ZnGa2GeN4 in Pmn21 by an optimally tuned hybrid (PBE-based, with a spin-orbit correction) → computed Eg^dir − Eg (optimally tuned hybrid) 0.00 eV
aluminum antimonide in Pm-3n, cubic by r2SCAN+rVV10 → modulus of rigidity 18 GPa, elastic modulus 46 GPa [expt.: AlSb (F-43m): shear modulus = 31.9 GPa, Young's modulus = 83 GPa (polycrystal, 298 K)]
Rb2HgZn2GeTe6 in C2/c, monoclinic by r2SCAN+rVV10 → magnetization M 0.00 μB per atom
Tl2HgS4 in I-42m, tetragonal by r2SCAN+rVV10 → computed Eg (direct) 0.49 eV
CaSc3V2Mo2C8 in P3m1, trigonal by DFT-PBEsol → bulk modulus B 215 GPa
Be2Ga2O5 in Ima2, orthorhombic, (100) face by DFT-PBEsol (remark: may be polar) → surface energy 2.21 J/m^2
CuTe5 in P-3m1, trigonal by rev-vdW-DF2 → computed energy gap 0.00 eV
Be3AlPSe3 in Pmc2_1, orthorhombic by MPB, on r2SCAN with the gap of HSE06 → minimum center-to-center spacing of two waveguides at a wavelength of 450 nm 486 nm
InSbS3 in Pnma, orthorhombic by HSEsol → ΔEf -0.50 eV per atom
copper antimony ditelluride in C2/m, monoclinic by r2SCAN+rVV10 → ΔEf -0.08 eV per atom
MgNi in P4/mmm, tetragonal, (110) face, non-spin-polarized by DFT-r2SCAN → WF 3.91 eV
Ni5O8 in R-3m, rhombohedral by Meep, on r2SCAN+U with the gap of HSE06 → wire-grid polarisation extinction ratio for 365 nm light 25.8 dB, optical transmission through the wire-grid polarizer (WGP) at 365 nm 66 %